According to HSE06, Li<sub>4</sub>OBr<sub>2</sub> (I4/mmm) (under biaxial strain of -1% in the (110) plane) has a calculated electronic band gap of 6.13 eV.
According to r2SCAN+D3(BJ), C<sub>7</sub>H<sub>5</sub>BrSe<sub>2</sub> (P2<sub>1</sub>) has a formation enthalpy of 0.13 eV per atom.
According to r2SCAN+rVV10, Ti2CoRuGe2 (Pmc21) has a V/N of 14.3 Å³ per atom.
According to PET-OMat-S (machine-learned potential), intermetallic Au<sub>2</sub>InSn (Cm) has a V/N of 23.9 Å³ per atom.
According to r2SCAN+SOC, intermetallic Ir<sub>7</sub>RhNi<sub>2</sub> (P3m1) (uniaxially strained by +3% along [0001]) (remark: doubtful: the average over energy may be far from the value at the Fermi level itself, and can even change the other way) has a mean density of states in a window of roughly ±0.2 eV centred on E<sub>F</sub> of 1.370 states/eV per atom.
At the r2SCAN level, intermetallic RuIrCo (Pmm2) (remark: doubtful: two programs disagree under PBEsol) shows an extinction coefficient at 589 nm of 5.746 and an extinction coefficient at 193 nm of 2.174.
In the lab, CaBPO5 (P3121) shows a volume of 10.65 Å³/atom (diffraction). According to r2SCAN, stillwellite-type CaBPO<sub>5</sub> has a V/N of 10.7 Å³ per atom.
Measurements on unstrained IrSi (Pnma) find a volume of 13.99 Å³/atom (diffraction). At the vdW-DF2 level, orthorhombic IrSi (uniaxially strained by +1.5% along [010]) shows a V/N of 16.0 Å³ per atom.
According to PBEsol, intermetallic Al<sub>4</sub>W<sub>2</sub>Mo<sub>3</sub> (P-3m1) has a mean density of states in a window of roughly ±0.2 eV centred on E<sub>F</sub> of 0.896 states/eV per atom.
According to HSE06, Mg3CdZn3O7 (R3m) has a calculated electronic band gap of 2.09 eV.
At the SevenNet-0 (machine-learned potential) level, Cd<sub>3</sub>GeO<sub>4</sub> (P1) shows a G<sub>VRH</sub> of 17.72 GPa, a Young's modulus (Voigt–Reuss–Hill average) of 47.46 GPa, a Hill-averaged Poisson ratio of 0.339, a longitudinal sound speed in the polycrystalline material of 3.583 km/s, a transverse acoustic velocity v<sub>T</sub> in polycrystalline form of 1.767 km/s and a Debye temperature derived from elastic moduli of 228.2 K.
At the PET-OMat-S (machine-learned potential) level, intermetallic Ag<sub>2</sub>Sn<sub>3</sub>Pb (Pn-3m) (lattice parameters set to Cu<sub>2</sub>Sn<sub>3</sub>Pb values) shows an elastic stiffness constant C<sub>11</sub> of 119.9 GPa, an elastic stiffness constant C<sub>12</sub> of 91.13 GPa and an elastic stiffness constant C<sub>44</sub> of -3.62 GPa.